* Ba2ZnSi2O7 (C2/c): r2SCAN+U volume per atom 15 Å³/atom [observed: volume 14.81 Å³/atom (293 K, diffraction)]
* VNbB$_{3}$(131) surface (Cmcm, orthorhombic): DFT (r2SCAN) electron work function 4.5 eV
* wurtzite zinc telluride (P6$_{3}$mc, hexagonal), anion: Te: r2SCAN+rVV10 energy change on hydrolysis to give H$_{2}$Te 0.52 eV per H₂O
* β-Sr2SiO4 (P21/c): DD-r2SCANH with spin-orbit coupling calculated E$_{g}$ 8.2 eV